rev-vdW-DF2 gives ReMoS4 (C2/m) a density of states within about 0.4 eV of the Fermi level of 0.407 states/eV per atom.
DFT (PBE) predicts that a neutral Bi-on-Ga antisite in zinc-blende GaBi (F-43m) (32-atom cell) has a density of states within about 0.4 eV of the Fermi level of 0.190 states/eV per atom.
DFT (PBEsol) predicts that neutral antisite ruthenium on the molybdenum sublattice in RuMoWTa (F-43m) (periodic cell with 32 atoms) has a density of states within about 0.4 eV of the Fermi level of 0.780 states/eV per atom.
PW91 predicts that Bi substituting for Ge in Sn2CGe (P3m1) (1 in 9) has a density of states within about 0.4 eV of the Fermi level of 0.275 states/eV per atom.
r2SCAN+rVV10 gives VWO4 (P-6m2) a density of states within about 0.4 eV of the Fermi level of 0.177 states/eV per atom, a spin polarisation near the Fermi level of -45.44 % and a largest spin moment on one atom of 0.758 μB.
DFT (PBEsol) gives a neutral Ir-on-La antisite in LaIrSi3 (I4mm) (25-atom cell) a density of states within about 0.4 eV of the Fermi level of 0.316 states/eV per atom.
DFT (PBEsol) gives Cu6PAs (P4/mmm) a density of states within about 0.4 eV of the Fermi level of 0.291 states/eV per atom.
DFT (PBEsol) gives SnIn (P4/mmm) a density of states within about 0.4 eV of the Fermi level of 0.520 states/eV per atom.
DFT (PBE) predicts that G-phase Ni16Ti6Ge7 has a density of states within about 0.4 eV of the Fermi level of 0.714 states/eV per atom.
r2SCAN meta-GGA predicts that a germanium-on-silicon substitution (6-fold site) in Ir2Si3 (P-3m1) (1 in every 18 substituted) has a density of states within about 0.4 eV of the Fermi level of 0.217 states/eV per atom.
DFT (PBEsol) gives a zinc-on-gallium substitution in GaInAsSb (R3m) (ε_biaxial = +1.5%, strain plane (0001) in the ordered-cell basis, Zn doping level 25%) a density of states within about 0.4 eV of the Fermi level of 0.200 states/eV per atom.
DFT-LDA gives P (Cmce) a density of states within about 0.4 eV of the Fermi level of 0.083 states/eV per atom.
DFT (PBE) gives an oxygen-on-nitrogen substitution (site 2 of 3) in NbTi4N5 (R-3m) (doped with 20% oxygen) a density of states within about 0.4 eV of the Fermi level of 0.481 states/eV per atom.
r2SCAN meta-GGA gives Sn5Si7 (Cm) a density of states within about 0.4 eV of the Fermi level of 0.059 states/eV per atom.
PBE+D3(BJ) gives a phosphorus-on-selenium substitution (site 2 of 3) in PtHfSe3Te (P3m1) (biaxial ε∥ = -1% on (0001), 16.7% P) a density of states within about 0.4 eV of the Fermi level of 0.306 states/eV per atom.
DFT (PBEsol) predicts that Ti2Zr2HfN5 (R-3m) has a density of states within about 0.4 eV of the Fermi level of 0.353 states/eV per atom.
DFT (PBEsol) predicts that a nitrogen-on-carbon substitution in Si2CGe (P63mc) (1 in every 8 substituted) has a density of states within about 0.4 eV of the Fermi level of 0.213 states/eV per atom.
revPBE predicts that a neutral Li vacancy (next to 4 Ag and 4 Li) in Li2AgSn (F-43m) (32-atom cell) has a density of states within about 0.4 eV of the Fermi level of 0.301 states/eV per atom.
r2SCAN meta-GGA predicts that stannite Cu2MnSnS4 (I-42m) has a density of states within about 0.4 eV of the Fermi level of 0.079 states/eV per atom, a spin polarisation near the Fermi level of 10.81 % and a largest spin moment on one atom of 4.228 μB. When it is measured, the ordered moment is 4.28 μB (single crystal, for Mn, 2 K, single-crystal neutron diffraction).
r2SCAN+rVV10 gives NiNa5SO2 (P4/mmm) (remark: doubtful) a density of states within about 0.4 eV of the Fermi level of 0.312 states/eV per atom and a spin polarisation near the Fermi level of -99.97 %.
DFT (PBEsol) gives Li2PtH2 (I4/mmm) a density of states within about 0.4 eV of the Fermi level of 0.101 states/eV per atom.
r2SCAN meta-GGA predicts that neutral antisite germanium on the selenium sublattice in GeSb2Se2Te2 (R-3m) (periodic cell with 28 atoms) (remark: doubtful: the cells may differ in a second way, such as a distortion that only some of them made, so their differences needn't come from the stated change) has a density of states within about 0.4 eV of the Fermi level of 0.375 states/eV per atom.
DFT (PBE) predicts that rhombohedral Sb (R-3m) (remark: doubtful) has a density of states within about 0.4 eV of the Fermi level of 0.201 states/eV per atom.
AM05 predicts that a boron-on-carbon substitution in Hf2CSn MAX phase (1 in every 8 substituted) has a density of states within about 0.4 eV of the Fermi level of 0.342 states/eV per atom.